B2 Hf1 Ta1 (space group P4/mmm), Cl_B (next to 4 Hf and 2 Ta), 1 out of 16 by r²SCAN => density of states within about 0.4 eV of the Fermi level 0.266 states/eV per atom
Mo2S3Se (space group P3m1), neutral Se-on-Mo antisite (next to 3 S and 3 Se), 24-atom cell by PBE+D3(BJ) => mean outward shift of the defect site's first shell of neighbours 0.088 Å, largest shift of a host atom 0.206 Å
Br4 Co1 Ni1 (space group C2/m) by AM05 => magnetic moment 0.8 μB per atom
(11-20)-oriented Fe1 Pd1 surface (space group R-3m), film thickness 6.7 Å by PBEsol => magnetic moment 1.7 μB per atom
ordered GaSe0.5S0.5 (space group P3m1), 2D sheet, 1 monolayer by PBE+D3(BJ) (remark: doubtful) => ionization energy 6.2 eV
Cl1 F1 Na2 (space group P4/mmm) by PBE => lattice constant a 3.765 Å, lattice constant c 5.281 Å, density 2.228 g/cm³, mean distance to the nearest neighbour 2.640 Å, shortest distance between two atoms 2.640 Å
Nb1 Si6 Ta1 Ti1 (space group P2), Ge_Si (next to 1 Nb, 5 Si, 1 Ta and 3 Ti), 1 out of 24 by MACE-MPA-0 (machine-learned potential) => substitution energy 0.5 eV
FePtSi4 (space group R-3m) by PBEsol => lattice constant a 3.786 Å, lattice constant c 20.46 Å
ordered In0.5Ga0.5S (space group R3m), 2D sheet, 1 monolayer by PBE+D2 (remark: doubtful) => ionization energy 6.2 eV
(001)-oriented rock-salt ZrN surface, film thickness 15.9 Å by PBEsol => density of states within about 0.2 eV of the Fermi level 0.326 states/eV per atom
Ti2NbAl9 (space group C2/m), neutral Ti vacancy, 36-atom cell, from the pure elements by PET-OMat-S (machine-learned potential) => formation energy 2.3 eV
LiPd2Cu (space group Fm-3m), (110) surface, 6.4 Å film by PBEsol => work function 4.5 eV
ordered Sn0.5Ge0.5S0.5Se0.5 (space group R3m) by PBEsol (remark: doubtful: it relaxed to a cell whose proportions differ from the given one's by over 8%; without LO-TO splitting) => highest zone-center phonon 205 cm⁻¹
(11-20)-oriented As1 Ga2 In1 Sb2 surface (space group P3m1), film thickness 8.6 Å by revPBE+D3 => electron affinity 3.6 eV
B4 Ru1 Zn1 (space group Pmm2), neutral V_Ru, pure-element reservoirs, 24-atom supercell by PET-OMat-S (machine-learned potential) => formation energy 2.9 eV
ordered Ba1.5Sr0.5OI2 (space group Cm) by MACE-MPA-0 (machine-learned potential) => bulk modulus 23 GPa
PtCu2 (space group I4/mmm), (100) surface, 6.9 Å film by PBEsol => mean distance to the nearest neighbour 2.468 Å, distance between the film's outermost nuclei 5.537 Å, shortest distance between two atoms 2.379 Å
ordered In0.5Al0.5P0.25As0.75 (space group R3m), neutral V_As (next to 1 Al and 3 In), 32-atom simulation cell by LDA => mean outward shift of the defect site's first shell of neighbours -0.240 Å, largest shift of a host atom 0.349 Å
O3 W1 (space group Pm-3m), neutral V_O, 32-atom simulation cell by PBE => calculated widest gap near the Fermi level 0.635 eV, calculated gap between filled and empty levels 0.000 eV; vs expt.: undoped O3 W1 (P21/c): band gap 2.7 eV (indirect)
Ag2 Sr1 (space group Imma), Zr_Sr, 1 out of 8 by SevenNet-l3i5 (machine-learned potential) => substitution energy 2.1 eV
Al3 Ru1 Sc4 (space group Im-3m) by PBE => shear modulus (Hill average) 55.53 GPa, Young's modulus (Hill average) 139.1 GPa, energy of mixing from ScRu and ScAl in the Pm-3m structure -35.20 meV/atom, Poisson's ratio (Hill average) 0.253, longitudinal speed of sound in a polycrystal 6.448 km/s, transverse speed of sound in a polycrystal 3.709 km/s
Heusler Ni2MnSn (space group Fm-3m) by r²SCAN => density of states within about 0.4 eV of the Fermi level 0.560 states/eV per atom, spin polarisation near the Fermi level -33.03 %, largest spin moment on one atom 3.912 μB
Cd8 Hg1 S2 Se10 Zn3 (space group P1) by PET-OMat-S+D3(BJ) (machine-learned potential) => shear modulus (Hill average) 16.47 GPa, Young's modulus (Hill average) 44.80 GPa, highest zone-centre vibration of the computed cell 282.5 cm⁻¹, energy of mixing from Cd4Hg2SSe5 and Cd4Zn2SSe5 in the Cm structure -0.330 meV/atom, Poisson's ratio (Hill average) 0.360, longitudinal speed of sound in a polycrystal 3.670 km/s
rock-salt PbTe (space group Fm-3m), (110) surface, 7.0 Å film by PET-MAD-S 1.6 (machine-learned potential) => surface energy 0.5 J/m²
ordered BiSbSe1.5Te1.5 (space group C2/m) by MACE-MPA-0+D3(BJ) (machine-learned potential) (remark: without LO-TO splitting) => highest zone-center phonon 183 cm⁻¹
ordered AlAs0.5Sb0.5 (space group P3m1), neutral V_Al (next to 1 As and 3 Sb), pure-element reservoirs, 36-atom supercell by PBEsol (remark: doubtful) => formation energy 1.9 eV
Fe (space group Fd-3m) by PET-OMat-S (machine-learned potential) => volume 12 Å³ per atom; vs expt.: Fe (Im-3m): volume 11.77 Å³/atom (300 K, diffraction)
Cd2SSe (space group P4/nmm), (100) surface, 8.0 Å film by LDA (remark: doubtful: it includes the strain energy of another functional's geometry) => surface energy 0.4 J/m²
CdSnP2 (space group R3m), Sb substituting for Sn, 1 in 7 by PBE => substitution energy 0.9 eV
As1 Fe1 Re1 (space group P-62m), Sn_As (3-fold site), 1 out of 9 by MACE-MPA-0 (machine-learned potential) => substitution energy 1.3 eV
InGaAlAs3 (space group Imm2), (010) surface, 8.2 Å film by PBE+D3(BJ) => electron affinity 4.0 eV
(10-11)-oriented Ni3 S2 surface (space group R32), film thickness 12.2 Å by PBEsol (remark: doubtful: it includes the strain energy of another functional's geometry) => surface energy 0.9 J/m²